compound & space group & system & expt. & theory & remark & computed bandgap energy [eV] \\
\hline
HfNiGe & F-43m, #216 & (001) biaxial strain, ε = -1% & - & PBE & - & 0.55 \\
GaAlAsSb & R3m, #160 & +0.5% axial strain in the [0001] direction & - & HSE06@PBE & - & 1.02 \\
sodium yttrium fluoride & R-3m, #166 & at 5 gigapascals & - & PBE & - & 7.01 \\
CaMg2Bi2 & P-3m1 & +1% biaxial strain in the (0001) plane, other dimensions held & - & PBE+D3(BJ) & - & 0.49 \\
WTaSi₂ & Pmc2₁, #26 & - & - & r2SCAN & - & 0.00 \\
BaCa2F6 & P-3m1 & P-3m1 order with 33% unlike pairs & - & PBEsol & - & 6.69 \\
alumina & R3m, #160 & - & Al2O3 (corundum (alpha), R-3c): optical gap 8.8 eV (300 K, optical spectroscopy) & PBEsol & - & 4.07 \\
Cs₂CaSnBr₆ & P4/mmm, #123 & at 2 gigapascals & - & MS2 & - & 1.06 \\
orthorhombic lanthanum chromite & - & in the YCrO₃ lattice & unstrained LaCrO3 (Pnma): band gap 3.21 eV (powder) & PBE0 & - & 4.29 \\
In₂BSbAs₂ & Imm2, #44 & (001) biaxial strain, ε = -1.5% & - & HSE06@PBE & doubtful: the k-points may have missed a band edge, or a crossing of bands & 0.79 \\
rutile manganese(II) fluoride & P4₂/mnm, #136 & (001) biaxial strain, ε = +1.2% & unstrained MnF2 (rutile, P42/mnm): band gap 9.0 eV & HSE03 & not the ground state & 3.49 \\
ordered W₀.₇₅Mo₀.₂₅S₂ & P-6m2, #187 & (0001) biaxial strain, ε = -1.5% & W0.75Mo0.25S2 (alloy, P63/mmc): band gap 2.27 eV (1 layer, 300 K, scanning tunnelling spectroscopy) & r2SCAN & - & 0.98 \\
Ge5Si11 & Pm & +2% biaxial strain in the (010) plane & - & r2SCAN0 & - & 1.46 \\
NaInBr4 & P3m1 & -1.5% uniaxial strain along [11-20], other dimensions held & - & HSE06@PBE & - & 0.89 \\
sigma-nickel pyrophosphate & P2₁/c, #14 & (001) biaxial strain, ε = +2% & - & HSEsol & not the ground state & 4.82 \\
Co₂PdNi₂ & R-3m, #166 & at 5 gigapascals & - & r2SCAN & - & 0.00 \\
Cs₂PtAuO₆ & Fm-3m, #225 & at 5 gigapascals & - & PBEsol & - & 0.00 \\
BeZnSeTe & Pmm2, #25 & (100) biaxial strain, ε = +1.2% & - & LDA & - & 1.17 \\
cadmium dolomite (MgCdC₂O₆) & - & (0001) biaxial strain, ε = -0.5% & - & HSE06@PBE & - & 5.39 \\
Bi₂ScSbSe₂Te₄ & - & isolated sheet & - & HSE06 & - & 1.31 \\
InAlBN₃ & P3m1, #156 & in the GaAlBN₃ lattice & - & rev-vdW-DF2 & - & 0.34 \\
silicon & - & - & band gap 1.12 eV (diamond cubic, 300 K, absorptance spectroscopy with Tauc analysis) & LDA & - & 0.52 \\
LaYAl₂O₆ & R32, #155 & +0.5% axial strain in the [0001] direction & - & AM05 & - & 4.52 \\
ordered AlSb₀.₂₅As₀.₇₅ & Pmm2, #25 & - & - & HSE06@PBE & - & 1.42 \\